DFT results

PBEsol gives monoclinic Nb2Pb3O8 (C2, no. 5) (at the lattice parameters of Pb3V2O8) a computed direct band gap of 3.281 eV. HSE06+D4 predicts that alpha-Si3N4 (P31c) (+1% biaxial strain in the (11-20) plane) has a computed direct band gap of 6.197 eV. When unstrained Si3N4 (P31c) is measured, the optical gap is 5.6 eV (powder, diffuse reflectance edge). PBE predicts that tetragonal Cu2Sc (I4/mmm, no. 139) (biaxial ε∥ = -1.6%, (001) plane) has a lattice strain Δd/d0 of the (001) planes of 1.597 %. PBE gives hexagonal CdSrP (P-6m2, no. 187) (at the lattice parameters of SrInP) a mean distance to the closest neighbouring atom of 2.960 Å and a mean Cd-site bond distance (CN = 3) of 2.706 Å. HSE06@PBE predicts that rhombohedral YGaO3 (R-3c, no. 167) (at the lattice parameters of GaInO3) has a computed energy gap of 5.70 eV. SevenNet-0 (machine-learned potential) gives tetragonal Al2MnRu (P4/mmm, no. 123) (remark: without LO-TO splitting) a highest-frequency Γ mode without LO–TO splitting of 267 1/cm. r2SCAN+rVV10 gives hexagonal Mo2W5N7 (P-6m2, no. 187) (shear strain of +1.5% between the [0001] and [11-20] directions) a density of states within about 0.4 eV of the Fermi energy of 0.506 states/eV per atom. PET-OMAD-S+D3(BJ) (machine-learned potential) gives trigonal Mo2WS6 (P3m1, no. 156) a mean atomic volume of 16.3 Å^3/atom. EAM (force field) gives CoCu3 (Pm-3m) (remark: without LO-TO splitting) a highest-frequency Γ mode without LO–TO splitting of 289 1/cm. PBEsol gives TaVCN (Pmm2) (at 4 GPa) a density of states within about 0.2 eV of the Fermi energy of 0.715 states/eV per atom and an average band velocity magnitude at EF of 2.708 10⁵ m/s. PBEsol predicts that rhombohedral HfZn2SiO6 (R3, no. 146) has a mean atomic volume of 9.9 Å^3/atom. r2SCAN gives monoclinic TiZr2HfSi4 (Pm, no. 6) (biaxial ε∥ = -3%, (001) plane) an energy relative to the unstrained structure of 33.72 meV/atom and a mean in-plane stress (negative in compression) of -11.21 GPa. PBEsol+D3 predicts that Sr3Si2P4 (C2/c) (on the lattice of Sr3Si2As4) has a hole effective mass (harmonic mean over directions) of 1.367 mₑ. HSE06 predicts that tetragonal HfGeTi2O8 (P422, no. 89) has a computed energy gap of 1.66 eV. PBE gives orthorhombic Ti2PbBaO6 (Pmm2, no. 25) (remark: doubtful) a length of lattice vector c of 4.604 Å and a mean Pb-site bond distance (CN = 4) of 2.476 Å. PBE gives FeNi3Si2 (P-3m1) (at 3 GPa) a mean atomic volume of 10.8 Å^3/atom.